DFT results

At the r2SCAN meta-GGA level, intermetallic AuCu3 in I4/mmm, no. 139 shows a length of lattice vector a of 3.742 angstrom, a c lattice constant of 7.469 angstrom, a density ρ of 12.31 g/cm3, a mean distance to the closest neighbouring atom of 2.643 angstrom, a shortest center-to-vertex distance in the Cu coordination polyhedron of 2.643 angstrom and a maximum first-shell Cu–neighbour separation r_max of 2.646 angstrom.

According to r2SCAN meta-GGA, intermetallic MgLaNi2Ga2 in P-3m1, no. 164 (ε_biax = +2.4% in the (0001) plane) has a length of lattice vector a of 4.303 angstrom, a c lattice constant of 6.948 angstrom, a density ρ of 6.259 g/cm3, a mean distance to the closest neighbouring atom of 2.609 angstrom, a shortest center-to-vertex distance in the Mg coordination polyhedron of 2.685 angstrom and a maximum first-shell Mg–neighbour separation r_max of 2.860 angstrom.

According to r2SCAN meta-GGA, the zinc hafnium oxide ZnHfO3 in R-3, no. 148 (at a pressure of 6 GPa) has a length of lattice vector a of 5.285 angstrom, a c lattice constant of 13.79 angstrom, a density ρ of 8.718 g/cm3 and a mean distance to the closest neighbouring atom of 2.012 angstrom.

According to r2SCAN meta-GGA, ordered Sn0.375Ge0.4375Si0.1875 in Pm, no. 6 has a length of lattice vector a of 7.312 angstrom, a b-axis lattice constant of 4.209 angstrom, a c lattice constant of 13.86 angstrom, a density ρ of 5.081 g/cm3, a mean distance to the closest neighbouring atom of 2.526 angstrom and a conventional unit cell angle β of 90.09 degrees.

At the HSE06 hybrid DFT level, cubic SrSnO3 (ε_biax = +3% in the (111) plane) shows a length of lattice vector a of 4.115 angstrom, a density ρ of 6.069 g/cm3, a mean distance to the closest neighbouring atom of 2.219 angstrom, a shortest center-to-vertex distance in the Sr coordination polyhedron of 2.862 angstrom, a maximum first-shell Sr–neighbour separation r_max of 2.957 angstrom and a perpendicular strain ε_⊥ along the (111) normal of -1.985 %. Measurements on unstrained SrSnO3 (orthorhombic, Pnma) find a density of 6.56 g/cm³ (powder, X-ray density).

At the r2SCAN meta-GGA level, ordered Ga0.5Al0.5P0.625As0.375 in P3m1, no. 156 shows a length of lattice vector a of 3.907 angstrom, a c lattice constant of 25.75 angstrom, a density ρ of 3.739 g/cm3 and a mean distance to the closest neighbouring atom of 2.391 angstrom.

At the r2SCAN meta-GGA level, ordered AlZrTe0.5Se0.5 in P4mm, no. 99 (ε_biax = +1% in the (110) plane) shows a length of lattice vector a of 4.545 angstrom, a c lattice constant of 6.419 angstrom, a density ρ of 5.549 g/cm3, a mean distance to the closest neighbouring atom of 2.699 angstrom, a shortest center-to-vertex distance in the Se coordination polyhedron of 2.568 angstrom and a maximum first-shell Se–neighbour separation r_max of 3.257 angstrom.

According to r2SCAN meta-GGA, the barium iron fluoride Ba2FeF6 in I4/mmm, no. 139 (magnetic ordering: ferromagnetic) has a length of lattice vector a of 4.215 angstrom, a density ρ of 5.386 g/cm3 and a mean distance to the closest neighbouring atom of 2.271 angstrom.

According to r2SCAN+D3(BJ), NbMoSe4 in P-3m1 (+0.75% uniaxial strain along [11-20]) has a length of lattice vector a of 3.380 angstrom, a c lattice constant of 25.77 angstrom, a density ρ of 6.542 g/cm3, a mean distance to the closest neighbouring atom of 2.559 angstrom, a shortest center-to-vertex distance in the Mo coordination polyhedron of 2.540 angstrom and a maximum first-shell Mo–neighbour separation r_max of 2.548 angstrom.

At the HSE06 hybrid DFT level, Sr2Ca4SeTe5 in C2/m, no. 12 (+2% uniaxial strain parallel to [010]) shows a length of lattice vector a of 7.828 angstrom, a b-axis lattice constant of 13.89 angstrom, a c lattice constant of 7.823 angstrom, a density ρ of 4.367 g/cm3, a mean distance to the closest neighbouring atom of 3.150 angstrom and a shortest center-to-vertex distance in the Te coordination polyhedron of 3.183 angstrom.

According to rVV10, C38H40Cl6N6O2S2 in P-1, no. 2 (at a pressure of 1 GPa) has a length of lattice vector a of 7.981 angstrom, a b-axis lattice constant of 9.500 angstrom, a c lattice constant of 13.71 angstrom, a density ρ of 1.581 g/cm3, a mean distance to the closest neighbouring atom of 1.204 angstrom and a shortest center-to-vertex distance in the Cl coordination polyhedron of 1.779 angstrom. In the lab, C38H40Cl6N6O2S2 (P-1) shows a = 8.365, b = 10.028, c = 14.09 Å (single crystal, 173 K, single-crystal X-ray diffraction, on the paper's own axes).

According to r2SCAN meta-GGA, TiW2AlC2 in P63/mmc has a length of lattice vector a of 2.982 angstrom, a c lattice constant of 18.86 angstrom, a density ρ of 10.67 g/cm3, a mean distance to the closest neighbouring atom of 2.237 angstrom, a shortest center-to-vertex distance in the Ti coordination polyhedron of 2.148 angstrom and a maximum first-shell Ti–neighbour separation r_max of 2.148 angstrom.

According to HSE06 hybrid DFT, RaAs2O6 in P-31m, no. 162 (+0.8% uniaxial strain parallel to [1-100]) has a length of lattice vector a of 4.931 angstrom, a c lattice constant of 6.022 angstrom, a density ρ of 6.215 g/cm3, a mean distance to the closest neighbouring atom of 1.939 angstrom, a shortest center-to-vertex distance in the Ra coordination polyhedron of 2.749 angstrom and a maximum first-shell Ra–neighbour separation r_max of 2.753 angstrom.

According to rev-vdW-DF2, SnS in Imm2 has a length of lattice vector a of 4.114 angstrom, a b-axis lattice constant of 5.811 angstrom, a c lattice constant of 4.114 angstrom, a density ρ of 5.091 g/cm3, a mean distance to the closest neighbouring atom of 2.900 angstrom and a shortest center-to-vertex distance in the Sn coordination polyhedron of 2.900 angstrom. Experiment gives SnS (orthorhombic, Pnma) a density of 5.08 g/cm³.

At the r2SCAN meta-GGA level, ordered Ba0.5Ca0.5Cu4P2 in C2/m, no. 12 shows a length of lattice vector a of 7.862 angstrom, a b-axis lattice constant of 7.992 angstrom, a c lattice constant of 7.549 angstrom, a density ρ of 5.869 g/cm3, a mean distance to the closest neighbouring atom of 2.417 angstrom and a conventional unit cell angle β of 105.0 degrees.

According to GGA-PBEsol, intermetallic Pd3Co in P6_3/mmc, no. 194 has a length of lattice vector a of 5.383 angstrom, a c lattice constant of 4.381 angstrom, a density ρ of 11.43 g/cm3, a mean distance to the closest neighbouring atom of 2.650 angstrom, a shortest center-to-vertex distance in the Pd coordination polyhedron of 2.644 angstrom and a maximum first-shell Pd–neighbour separation r_max of 2.739 angstrom.

At the GGA-PBE level, NdNiAg4In in Pnma shows a length of lattice vector a of 8.988 angstrom, a b-axis lattice constant of 5.563 angstrom and a c lattice constant of 11.20 angstrom.

At the r2SCAN meta-GGA level, ordered Ga0.8Al0.2P0.4As0.6 in Imm2, no. 44 (ε_biax = -1.2% in the (010) plane) shows a length of lattice vector a of 3.903 angstrom, a b-axis lattice constant of 3.978 angstrom, a c lattice constant of 27.53 angstrom, a density ρ of 4.605 g/cm3, a mean distance to the closest neighbouring atom of 2.393 angstrom and a shortest center-to-vertex distance in the Ga coordination polyhedron of 2.363 angstrom.

At the r2SCAN meta-GGA level, the platinum sulfide Pt3S4 in R-3m, no. 166 (at a pressure of 1 GPa) shows a length of lattice vector a of 3.583 angstrom, a c lattice constant of 34.12 angstrom, a density ρ of 9.369 g/cm3, a mean distance to the closest neighbouring atom of 2.347 angstrom and a ⟨d⟩ from the S site to its 3 NNs of 2.353 angstrom.

At the r2SCAN meta-GGA level, the nickel copper tin antimonide Ni5Cu4Sn2Sb in P3m1, no. 156 shows a length of lattice vector a of 4.222 angstrom, a c lattice constant of 10.35 angstrom, a density ρ of 9.427 g/cm3 and a mean distance to the closest neighbouring atom of 2.540 angstrom.

According to r2SCAN meta-GGA, intermetallic MgTiAg4 in Cmmm, no. 65 (+1.5% uniaxial strain parallel to [100]) has a length of lattice vector a of 4.878 angstrom, a b-axis lattice constant of 8.780 angstrom, a c lattice constant of 4.836 angstrom, a density ρ of 8.076 g/cm3, a mean distance to the closest neighbouring atom of 2.817 angstrom and a shortest center-to-vertex distance in the Ag coordination polyhedron of 2.811 angstrom.

According to r2SCAN meta-GGA, Cd5Zn2S6Se in R3m, no. 160 has a length of lattice vector a of 4.080 angstrom, a c lattice constant of 70.45 angstrom, a density ρ of 4.729 g/cm3 and a mean distance to the closest neighbouring atom of 2.461 angstrom.

At the r2SCAN meta-GGA level, LaTeSe2O in P4/nmm, no. 129 (ε_biax = +2.25% in the (001) plane) shows a length of lattice vector a of 4.244 angstrom, a c lattice constant of 13.69 angstrom, a density ρ of 5.931 g/cm3, a mean distance to the closest neighbouring atom of 2.590 angstrom, a shortest center-to-vertex distance in the Se coordination polyhedron of 2.546 angstrom and a maximum first-shell Se–neighbour separation r_max of 3.209 angstrom.

According to r2SCAN meta-GGA, intermetallic V8Pt in I4/mmm, no. 139 has a length of lattice vector a of 8.883 angstrom, a c lattice constant of 3.054 angstrom, a density ρ of 8.305 g/cm3 and a mean distance to the closest neighbouring atom of 2.553 angstrom.